First-principles data

Al2In4P5As (P3m1) by PBEsol0 => calculated direct band gap 2.156 eV
InRhNbLi (F-43m) by MS0 => volume 15 Å3/atom
Ni3O2 (Cmcm) by r²SCAN => density of states within about 0.2 eV of the Fermi energy 0.555 states/eV per atom, spin polarization ratio near the Fermi energy -57.30 %, maximum local spin moment 1.225 μB
AlCr4N3 (P63/mmc) by HSE06 => total magnetic moment per atom 1.4 Bohr magnetons per atom
AlAg7 (Fmmm) by r²SCAN => longest Al–neighbour distance in the first coordination sphere 2.894 Å
Ni2AgCu5 (C2/m), -1% biaxial strain in the (010) plane by PBEsol => spin polarization ratio near the Fermi energy -7.46 %, maximum local spin moment 0.127 μB, average in-plane stress (σxx + σyy)/2 (tensile > 0) -2.737 GPa
AlCu3Mn2 (P4mm) by r²SCAN => total magnetic moment per atom 1.3 Bohr magnetons per atom
CsCl-type AlIr by AM05+SOC => volume 13 Å3/atom
Ga6InP7 (I-4m2), biaxial ε∥ = +2%, (110) plane by r²SCAN => CBM effective mass 0.31 m_e
CrCa6SO7 (F-43m) by r²SCAN => spin polarization ratio near the Fermi energy 99.99 %, maximum local spin moment 1.979 μB
AlGa3Se3S (P3m1) by r²SCAN+D3(BJ) => ΔHf -0.7 eV atom⁻¹
Au9PdAg2 (C2/m) by EAM (force field) (remark: without LO-TO splitting) => highest Γ-point phonon frequency 149 1/cm
AuNa4I2Cl (P-1) by r²SCAN => density ρ 4.151 g/cm³, average nearest-neighbour interatomic distance 2.998 Å, a-axis length 8.640 Å, b 8.657 Å, c lattice constant 8.698 Å, mean Na-site bond distance (CN = 6) 3.072 Å
Bi3O4Cl (P4/mmm) by MACE-MPA-0 (machine-learned potential) => Voigt–Reuss–Hill shear modulus 21.74 GPa, Hill-averaged Young's modulus 58.76 GPa, elastic stiffness constant C11 141.7 GPa, elastic stiffness constant C12 78.92 GPa, elastic stiffness constant C13 33.32 GPa, elastic stiffness constant C33 74.06 GPa
BaCa3Rh6Cu2 (R3m) by MACE-MPA-0 (machine-learned potential) (remark: without LO-TO splitting) => highest Γ-point phonon frequency 216 1/cm
NbPt2 (Fd-3m) by HSE12 => density of states within about 0.2 eV of the Fermi energy 0.985 states/eV per atom, Voigt–Reuss–Hill shear modulus 106.8 GPa, Hill-averaged Young's modulus 283.6 GPa, elastic stiffness constant C11 377.4 GPa, elastic stiffness constant C12 222.1 GPa, elastic stiffness constant C44 132.2 GPa
ZrTiGeSi3 (C2), +1.2% uniaxial strain along [001] by LDA => volume 15 Å3/atom
AlGaPAs (Pmm2), biaxial ε∥ = +0.75%, (100) plane by GW (G0W0 from r²SCAN) => calculated electronic band gap 1.9 eV
Ga4In3P4As3 (R3m) by HSE06 => volume 24 Å3/atom
HgAgSI (Pmma), biaxial ε∥ = +1.6%, (001) plane by r²SCAN => volume 30 Å3/atom; vs experiment: unstrained HgAgSI (Pmma): volume = 29.06 Å³/atom (diffraction)
Sb2Se2Te (R-3m), +1% strain applied along the [11-20] axis by r²SCAN+D3(BJ) => volume 29 Å3/atom; vs experiment: unstrained Sb2Se2Te (R3m): volume = 28.79 Å³/atom (diffraction)
CdCaPH (P63mc), biaxial ε∥ = -2%, (0001) plane by HSE06 => CBM effective mass 0.44 m_e
IrGe4 (P3121) by HISS => density of states within about 0.4 eV of the Fermi energy 0.135 states/eV per atom
BiCdBaBr (P4/nmm) by TASK => density of states within about 0.2 eV of the Fermi energy 0.096 states/eV per atom